Calculated properties

According to GGA-PBE, MgCu2-type SrAl₂ [Fd-3m] has a density of 3.31 g/cm³, an energy above competing phases of 7 meV/atom, a cohesive energy of 3.08 eV/atom and a states at Fermi level of 0.49 per eV per atom. Experimentally, SrAl2 (orthorhombic, Imma) has a density of 3.12 g/cm³.
At the VASP (PBEsol) level, Ru (10-11) TB + Be + P shows a work of separation of 4.96 J/m², an embrittling potency of 1.05 eV per solute and a boundary expansion of 0.739 Å.
According to r²SCAN, TmCu₂Si₂ [I4/mmm] has an energy of formation of -0.61 eV per atom.
At the r²SCAN level, Pd₂Pt₃Ga [C2/m] shows a surface energy of the lowest termination of the easiest face of 1.30 J/m².
According to our DFT code (PBEsol), bulk Si with 1 As, 2 N and 1 H added (charge state +1, configuration 369576) has an energy from the start of -0.64 eV.
At the r²SCAN level, Bi₂MgGeO₆ [R3] shows a calculated least direct gap of 3.69 eV.
At the the study of doping limits (r2SCAN+rVV10, against HSE06's band edges) level, CdGeP₂ chalcopyrite shows a p-type doping limit above the valence-band top of -0.10 eV and a n-type doping limit below the conduction-band bottom of 0.09 eV.
At the r²SCAN level, the (10-11) surface of NiIrGaGe [R3] (remark: on the Ni2Ir side of (10−11), nearest to Ir) shows an energy of CH4's fragments side by side in r2SCAN of -0.41 eV.
According to our DFT code (PBE), a junction with 3 atomic layers of MgS sandwiched between Ir and Si(110) has an electron barrier of 1.07 eV, a log10 of the density of mid-gap states of 12.34 per eV and cm² and a work of separation of 1.27 J/m².
At the DFT code (PBE-D4) level, Rb on Al in FER-type silica with 0 Ge shows a binding of N2 of 22.3 kJ/mol, a binding of CO2 of 38.7 kJ/mol and a largest sphere that passes of 4.0 Å.
According to r²SCAN, ReOs₃B₄ [P-6m2] has a density of 16.03 g/cm³, an energy above competing phases of 20 meV/atom, a cohesive energy of 7.37 eV/atom and a states at Fermi level of 0.26 per eV per atom.
According to GGA-PBEsol, InP (Tl knock-on, strain −1%) has an energy of the Frenkel pair of 4.69 eV and a pair's relaxation volume of -10.6 Å³.
According to r2SCAN+rVV10, PbVO₃Br [Pca2₁] has a net moment of 0.00 μB per atom.
At the r²SCAN level, K2NiF4-type Ba₂SnO₄ shows a volume of 16.4 Å³ per atom. When it is measured, the volume is 16.17 Å³/atom (diffraction).
At the r2SCAN+rVV10 level, CsTl₂TaTe₄ [I-42m] shows a density of 6.57 g/cm³ and a cohesive energy of 3.56 eV/atom.
At the r²SCAN level, the (012) surface of HfIrSi [Pnma] shows a surface energy of 2.43 J/m².